When In0.5Ga0.5N (alloy, wurtzite, P63mc) is measured, the band gap is 1.75 eV (film, 295 K, optical absorption). the indium gallium nitride InGaN2 (P-4m2) was studied in HSEsol, where its calculated electronic band gap equals 1.37 eV. In the lab, ZnO (P63mc) shows a band gap of 3.34 eV. Within GGA-PBE, B1 ZnO is found to have a calculated electronic band gap of 0.68 eV. Within GGA-PBEsol, In2Al2PAs3 (R3m) is found to have a calculated electronic band gap of 0.00 eV. In the lab, Sr2GaSbO6 (I4/m) shows a band gap of 3.52 eV (powder, 295 K, diffuse reflectance). Within HSE06@PBE, cubic double perovskite Sr2GaSbO6 is found to have a calculated electronic band gap of 2.80 eV.